DFT-PBEsol gives Ti4Ni7Ge6 [Im-3m] a DOS near EF (about ±0.4 eV) of 0.891 states/eV per atom.
DFT-PBEsol predicts that CoCdMgAs₂O₈ [P1, triclinic] has an average distance from Cd to its 5 nearest neighbors of 2.257 Å.
r2SCAN+D3(BJ)-ATM gives the (101) surface of Mg3Au2In [P4/mmm] (6.3 Å film) a DOS near EF (about ±0.2 eV) of 0.430 states/eV per atom.
DFT (r2SCAN) predicts that Zn on the Sn site (Zn(Sn)) in SnRh₃ [Pm-3m, cubic] (x_Zn = 25%) has a lattice parameter a of 3.893 Å, a mean distance between the dopant and its 12 nearest neighbours of 2.727 Å and a change in average atomic volume of -2.275 %.
DFT-PBEsol predicts that a neutral Sc vacancy defect (Vac(Sc)) in Nb₂ScMgN₄ [P2/m, monoclinic] (32-atom cell, chemical potentials of the pure elements) has an E_f of 4.6 eV.
TASK gives the (100) surface of Tl2HgBr4 [C2/m] (11.8 Å film) an electron affinity χ of 3.4 eV.
r2SCAN+D3(BJ) gives the (001) surface of Zn₂CuP₂O₈ [P-1, triclinic] (12.3 Å slab) a surface formation energy of 0.6 J/m².
Measurements on ZnNaKO2 (P21/c) find a volume of 15.13 Å³/atom (diffraction). PET-OMat-S (machine-learned potential) gives ZnNaKO₂ [C2/c, monoclinic] a cell volume per atom of 16 Å^3/atom.